{"formula": "MoP3O9", "sg": "Cc", "xc": "r²SCAN+U", "remark": "the magnetic order is undecided", "largest local moment [μB]": 1.79, "spontaneous magnetization [T]": 0.00, "energy gain of the FM state over the most stable alternative spin configuration [meV per magnetic atom]": 0.0}
{"formula": "CuSiO₃", "sg": "Pmma", "xc": "r²SCAN+U+rVV10", "largest local moment [μB]": 0.74, "spontaneous magnetization [T]": 0.00, "energy gain of the FM state over the most stable alternative spin configuration [meV per magnetic atom]": -1.6}
{"formula": "V₈Mn₂Fe", "sg": "C2/m", "xc": "r²SCAN", "largest local moment [μB]": 2.05, "spontaneous magnetization [T]": 0.01, "magnitude of the spin polarization at the Fermi level [%]": 26}
{"formula": "FeRh₄Ga₅", "sg": "P4/mmm", "xc": "r²SCAN", "largest local moment [μB]": 2.43, "spontaneous magnetization [T]": 0.00, "magnitude of the spin polarization at the Fermi level [%]": 0.00, "energy gain of the FM state over the most stable alternative spin configuration [meV per magnetic atom]": -78}
{"formula": "GdNi₂B₂", "sg": "I4/mmm", "xc": "r²SCAN", "largest local moment [μB]": 7.12, "spontaneous magnetization [T]": 1.53, "magnitude of the spin polarization at the Fermi level [%]": 27, "energy gain of the FM state over the most stable alternative spin configuration [meV per magnetic atom]": 44}
{"formula": "Sc₇Ge₂Te₂", "sg": "Imm2", "xc": "r²SCAN", "largest local moment [μB]": 0.41, "spontaneous magnetization [T]": 0.00, "magnitude of the spin polarization at the Fermi level [%]": 0.00, "energy gain of the FM state over the most stable alternative spin configuration [meV per magnetic atom]": -10}
{"formula": "C14 TiMn₂", "xc": "r²SCAN", "largest local moment [μB]": 2.86, "spontaneous magnetization [T]": 0.00, "magnitude of the spin polarization at the Fermi level [%]": 0.00}
{"formula": "Mn₂Sn₃O₈", "sg": "C2/m", "xc": "r²SCAN+U", "largest local moment [μB]": 4.14, "spontaneous magnetization [T]": 0.00, "energy gain of the FM state over the most stable alternative spin configuration [meV per magnetic atom]": -1}
{"formula": "NaLa₂RuO₆", "sg": "P2₁/c", "xc": "r²SCAN", "largest local moment [μB]": 1.58, "spontaneous magnetization [T]": 0.00, "energy gain of the FM state over the most stable alternative spin configuration [meV per magnetic atom]": -9, "measured": "ordered moment = 1.87 μB (monoclinic double perovskite, for Ru, 4 K, neutron powder diffraction)"}
{"formula": "brunogeierite (Fe₂GeO₄)", "xc": "HSE06", "largest local moment [μB]": 3.48, "spontaneous magnetization [T]": 0.00, "energy gain of the FM state over the most stable alternative spin configuration [meV per magnetic atom]": -3, "measured": "ordered moment = 3 μB (for Fe, give or take 0.1, in a non-coplanar order with six propagation vectors, by neutron diffraction, on a single crystal)"}
{"formula": "rutile CoF₂", "xc": "HSE06", "largest local moment [μB]": 2.65, "spontaneous magnetization [T]": 0.00, "energy gain of the FM state over the most stable alternative spin configuration [meV per magnetic atom]": -12, "measured": "ordered moment = 2.57 μB (rutile, powder, for Co, neutron diffraction)"}
{"formula": "YFe3", "sg": "R-3m", "xc": "r²SCAN", "largest local moment [μB]": 2.69, "spontaneous magnetization [T]": 1.20, "magnitude of the spin polarization at the Fermi level [%]": 47, "energy gain of the FM state over the most stable alternative spin configuration [meV per magnetic atom]": 92, "measured": "ordered moment = 1.77 μB (polycrystal, for Fe, 2 K, mean over Fe sites), saturation moment per atom = 1.25 μB"}